Computed values

CuAu-ordered In₀.₅Ga₀.₅P (P4̄m2), +0.75% [110] uniaxial strain; DFT-PBEsol; volume 22.7 Å³/atom
SnSiC2 (P63mc), -2.4% biaxial strain in the (0001) plane; PBE+D3(BJ); volume 12.7 Å³/atom
AgI (F-43m), -1.5% biaxial strain in the (001) plane; GFN1-xTB (tight binding); volume 35.7 Å³/atom; vs experiment: unstrained AgI (F-43m): volume = 34.31 Å³/atom (diffraction)
Ba2CaWS6 (I4/m), -1% biaxial strain in the (001) plane; PET-MAD-S 1.6 (machine-learned potential); volume 24.8 Å³/atom
ordered Ta₀.₅Nb₀.₅P (Imm2), Imm2 configuration, 33% heteroatomic pairs; DFT (LDA); volume 15.3 Å³/atom
La₂ZnHfO₆ (Fm3̄m); DFT-PBEsol; volume 12.9 Å³/atom
Ti2MoAlC2 (P63mc); DFT-PBE; volume 12.5 Å³/atom
CsGeFI2 (P4/mmm); rev-vdW-DF2; volume 34.4 Å³/atom
VWS₃Se (P3m1); PBE+D3(BJ); volume 17.6 Å³/atom
Sb2Se3 (Pnma); MACE-MPA-0+D3(BJ) (machine-learned potential); volume 27.4 Å³/atom; vs experiment: volume = 26.92 Å³/atom (diffraction)
ordered PbSe₀.₅Te₀.₅ (R3̄m); DFT-PBE; volume 32.6 Å³/atom
ordered PbSn₀.₅Ge₀.₅ (P4̄m2), -2% [110] uniaxial strain; LAK; volume 38.2 Å³/atom